First-principles data

According to PBEsol, LuTaO₄ (P2/c) (remark: doubtful: it relaxed to a cell whose proportions differ from the given one's by over 8%) has an average volume per atom of 12 Å3/atom. As measured, LuTaO4 (P2/c) has a volume of 11.92 Å³/atom (diffraction).
According to PBEsol, In5As3Sb2 (I-4m2) (-1.6% biaxial strain in the (001) plane) has a strain-induced change in total energy of 3.386 meV/atom and an average in-plane normal stress (+ tensile, − compressive) of -1.115 GPa.
At the PET-OMat-S (machine-learned potential) level, Zr₃ScN (Cmcm) shows a lowest zone-center optical phonon frequency (negative if imaginary) of 88.54 cm-1.
According to r²SCAN, Cu2InAlO4 (P-31m) (remark: doubtful: it includes the strain energy of another functional's geometry) has a configurational energy (P3̄m1 ordering taken as zero) of -59.25 meV/atom.
At the PW91 level, CoZnO₂ (P3m1) (under biaxial strain of -3% in the (0001) plane) (remark: not the ground state; doubtful: the average over energy may be far from the value at the Fermi level itself, and can even change the other way) shows a near-Fermi-level density of states (DOS, window half-width ≈ 0.2 eV) of 0.371 states/eV per atom.
At the SCAN level, wurtzite BP (P63mc) (-0.5% biaxial strain in the (0001) plane) shows a lowest zone-center optical phonon frequency (negative if imaginary) of 243.5 cm-1.
At the PBE+D3(BJ) level, InGaS₂ (P6̄m2) (under uniaxial strain of -2.4% in the [0001] direction) shows an a of 3.740 angstrom, a c-axis lattice parameter of 15.34 angstrom, a ρ of 4.445 g/cm^3, an average distance from each atom to its closest neighbor of 2.440 angstrom, a shortest Ga–neighbor distance in the first coordination shell of 2.382 angstrom and a distance from Ga to its farthest first-shell neighbor of 2.441 angstrom.
According to PBE, Li₄BaPrCr₈ (Ima2) (remark: 4f levels left out) has a computed gap between occupied and unoccupied bands at the sampled k-points (may overestimate the band gap, reported as 0 below 0.1 eV) of 0.00 eV.
According to MACE-MPA-0 (machine-learned potential), AgCuAl₄ (P4/mmm) has a shear modulus (VRH average) of 19.66 GPa, a modulus of elasticity (Hill average) of 54.13 GPa, a C11 of 125.8 GPa, a C12 of 33.30 GPa, a C13 of 68.78 GPa and a C33 of 73.73 GPa.
At the r²SCAN level, AlCu (P4/nmm) shows a near-Fermi-level density of states (DOS, window half-width ≈ 0.2 eV) of 0.345 states/eV per atom and an average band velocity magnitude at EF of 9.099 10⁵ m/s.
According to PBE, CdZnSeTe (P3m1) has a formation energy from the elements of -0.6 eV/atom.
At the PET-OMAD-S (machine-learned potential) level, TaW (Cmmm) (under uniaxial strain of +3% in the [100] direction, other dimensions fixed) shows a strain-induced change in total energy of 13.66 meV/atom and a uniaxial stress σ (positive in tension) of 8.667 GPa.
According to PBE, B2 AlCo (Pm3̄m) has a near-Fermi-level density of states (DOS, window half-width ≈ 0.2 eV) of 0.448 states/eV per atom.
At the PBEsol level, 6H-SiC (P6₃mc) (starting from P63mc structure 1) shows a formation energy from the elements of -0.3 eV/atom. Experiment gives it a formation enthalpy of -65.2 kJ/mol (6H, 298 K).
According to MACE-MPA-0 (machine-learned potential), CuPt-ordered InGaSb₂ (at 8 GPa) (remark: without LO-TO splitting) has a maximum zone-center phonon frequency (no LO-TO splitting) of 230 cm-1.
At the PBEsol level, Mg₃HgSTe₃ (Pmm2) shows a distance from S to its farthest first-shell neighbor of 2.634 angstrom.
At the HSEsol level, CsCu₂Br₃ (Cmcm) (at 2 GPa) shows a computed lowest direct bandgap of 3.055 eV. In the lab, CsCu2Br3 (Cmcm) at ambient pressure shows an optical gap of 3.89 eV (powder, photoluminescence excitation peak at room temperature).
At the GFN1-xTB (tight binding) level, GeSi₅ (P3m1) (at 4 GPa) shows a lowest zone-center optical phonon frequency (negative if imaginary) of 49.61 cm-1.
According to LDA, IrNiSi₄ (R3̄m) (remark: doubtful: it includes the strain energy of another functional's geometry) has a formation energy from the elements of -0.5 eV/atom.
At the HSE06@PBE level, AlB₃As₄ (Pmm2) shows a computed bandgap of 1.2 eV.
According to GFN1-xTB (tight binding), GeSi₇ (Pm) (under uniaxial strain of -1.2% in the [001] direction) has a lowest zone-center optical phonon frequency (negative if imaginary) of 72.81 cm-1.
According to SevenNet-0+D3(BJ) (machine-learned potential), ZrTi3O8 (Cm) (-1.5% biaxial strain in the (010) plane) has a strain-induced change in total energy of 4.872 meV/atom and an average in-plane normal stress (+ tensile, − compressive) of -4.385 GPa.
According to PET-OMat-S (machine-learned potential), Na3PSe4 (I-43m) (on the lattice of Na3SbSe4) (remark: without LO-TO splitting) has a maximum zone-center phonon frequency (no LO-TO splitting) of 390 cm-1.
At the PBE level, cubic Laves phase HfNi₂ shows a near-Fermi-level density of states (DOS, window half-width ≈ 0.2 eV) of 0.640 states/eV per atom.